When an Y₂Pt₄InGa(10-10) slab [P-3m1, No. 164] (11.5 Å film) is calculated with HISS+SOC, the calculated bandgap is 0.00 eV.
When a Baᵢ⁰ center in BaZnIn₆ [P4/mmm, No. 123] (32-atom cell, from the pure elements) is calculated with PET-OMat-S (machine-learned potential), the defect formation enthalpy ΔH_f is 0.71 eV.
When a Pd_{Mg}⁰ center in Mg₂ScPd₃ [P4/mmm, No. 123] (24-atom cell) is calculated with DFT (LDA), the near-Fermi-level density of states (DOS, window half-width ≈ 0.4 eV) is 0.443 states/eV per atom.
When Pt₈PdCu₂ [C2/m, No. 12] is calculated with vdW-DF-cx, the near-Fermi-level density of states (DOS, window half-width ≈ 0.4 eV) is 1.184 states/eV per atom.
When a film with its surfaces parallel to the (110) planes of LaAu₂ (about 8 Å thick, with Pt for the outermost Au) is calculated with hybrid DFT (HSE06), the near-Fermi-level density of states (DOS, window half-width ≈ 0.2 eV) is 0.444 states/eV per atom.
When SrCaGa2 [Amm2] is calculated with PET-OMat-S (machine-learned potential) (remark: without LO-TO splitting), the highest optical phonon frequency at Γ is 178 cm⁻¹.
When MoVSe₂Te₂ [Pm, No. 6] is calculated with r2SCAN+rVV10, the average layer-to-layer distance is 6.782 Å.
We ran DFT (r2SCAN) on the (10-10) surface of Y3Rh2PdIn3 [P-62m] (12.9 Å film) and found that its calculated bandgap is 0.00 eV.
When ordered Ge₁.₅Si₁.₅C₄ [R3m, No. 160] is calculated with PET-OMAD-S (machine-learned potential), the elastic constant C44 is 146.9 GPa, the Poisson's ratio from the Hill-averaged bulk and shear moduli is 0.183 and the empirical-model Hv is 24.63 GPa.
We ran DFT (r2SCAN) on SrLa₃Zn₂ [P4/mmm, No. 123] and found that its V/N is 33.1 A^3/atom.
We ran hybrid DFT (HSE06) on Zr4PtGa3 [P4/mmm] and found that its calculated bandgap is 0.00 eV.
When a Pt_{Cu} center in Cu₃AsS₄ [P-43m, No. 215] (1 in 12) is calculated with DFT (LDA), the near-Fermi-level density of states (DOS, window half-width ≈ 0.4 eV) is 0.368 states/eV per atom.
When Ca3Y3As2PS3 [Cm] is calculated with hybrid DFT (HSE06), the polycrystalline transverse sound velocity is 3.489 km/s and the Θ_D (elastic) is 398.7 K.
When a S_{Cl} center in Ba₂H₂O₂ClI [P3m1, No. 156] (1 in 4) is calculated with DFT (PBEsol), the substitutional energy is 3.35 eV.
We ran SCAN on a SnSi₈C(010) slab [Cm, No. 8] (5.6 Å film) (remark: doubtful: it includes the strain energy of another functional's geometry) and found that its γ_surf is 1.32 J m-2.
We ran DFT (PBEsol) on a Zn_{Bi}⁰ center in Pd₉ZnBi₂ [P4/mmm, No. 123] (24-atom cell) and found that its near-Fermi-level density of states (DOS, window half-width ≈ 0.4 eV) is 0.672 states/eV per atom.
We ran DFT (r2SCAN) on a Bi_{Nb} center in Nb₂WMoSe₈ [P-6m2, No. 187] (1 in 6) and found that its near-Fermi-level density of states (DOS, window half-width ≈ 0.4 eV) is 0.320 states/eV per atom.
When TaWMo₄Al₂ [R-3m, No. 166] is calculated with DFT (r2SCAN), the lattice parameter a is 4.457 Å and the c-axis lattice parameter is 21.85 Å.
When a Cu_{Te}⁰ center (next to 3 Ag, 2 Sn and 1 Te) in AgCuSnTe₃ [P2₁/m, No. 11] (24-atom cell, from the pure elements) is calculated with hybrid DFT (HSE06) (remark: doubtful: it includes the strain energy of another functional's geometry), the defect formation enthalpy ΔH_f is 0.43 eV.
We ran HSEsol on NaCl-type plutonium monoantimonide (remark: doubtful: the cells may be in different spin or electronic states, so their differences needn't come from the stated change) and found that its magnetic moment is 2.54 Bohr magnetons per atom. In the lab, it shows a saturation moment per atom of 0.34 μB (single crystal, 5 K, SQUID magnetization).
We ran DFT (r2SCAN) on a Cs_{Rb}⁰ center (site 1 of 3) in CsRb₃Cd₂Sn₂ [Pm, No. 6] (32-atom cell, from the pure elements) and found that its defect formation enthalpy ΔH_f is -0.01 eV.
We ran TASK on a CaMgSi₂P₄(100) slab [I-4, No. 82] (6.3 Å film) and found that its CBM depth below vacuum is 5.45 eV.
When a Mo₃RuCo₂Si₃(11-20) slab [P3m1, No. 156] (3.9 Å film) is calculated with hybrid DFT (HSE06) (remark: doubtful: it includes the strain energy of another functional's geometry), the γ_surf is 2.19 J m-2.
We ran DFT (PBEsol) on Nb₈Zn₂C₄AsP [Imm2, No. 44] and found that its formation enthalpy is -0.63 eV per atom.
When a F_{O} center (4-fold site) in magnesium pyrovanadate (Mg₂V₂O₇) [C2/m, No. 12] (1 in 21) is calculated with MS1, the total spin magnetic moment of the cell is 1 μ_B and the largest local magnetic moment (spin contribution) is 0.925 μ_B.
We ran DFT (r2SCAN) on Ru substituting for Pt (site 1 of 3) in Pt3Al [P4/mbm] (1 in 24) and found that its near-Fermi-level density of states (DOS, window half-width ≈ 0.4 eV) is 0.584 states/eV per atom.
We ran hybrid DFT (HSE06) on indium niobate (InNbO₄) [C2/c, No. 15] and found that its formation enthalpy is -2.31 eV per atom.
We ran DFT (r2SCAN) on Mg₂Ni₁₀As₃P [C2, No. 5] and found that its V/N is 12.9 A^3/atom.
We ran HISS+SOC on the (001) surface of PbVO3Cl [Pnma] (7.1 Å film) and found that its ionization potential is 8.57 eV.
We ran WC on S substituting for N in GaAlNP [Pmc21] (1 in 8) (remark: doubtful: it includes the strain energy of another functional's geometry) and found that its substitutional energy is 0.33 eV.
When an Ir_{Co} center in ZrCo₄Au [F-43m, No. 216] (1 in 16) is calculated with DFT (r2SCAN) (remark: doubtful), the total spin magnetic moment of the cell is 23.06 μ_B.
When a neutral V-on-Fe antisite in FeVO4 [I-4m2] (24-atom cell) is calculated with hybrid DFT (HSE06), the calculated largest energy gap near the Fermi level is 1.744 eV, the calculated energy gap between occupied and unoccupied states is 0.530 eV, the total spin magnetic moment of the cell is 5 μ_B and the largest local magnetic moment (spin contribution) is 3.957 μ_B. When undoped FeVO4 (phase I, P-1) is measured, the band gap is 2.1 eV.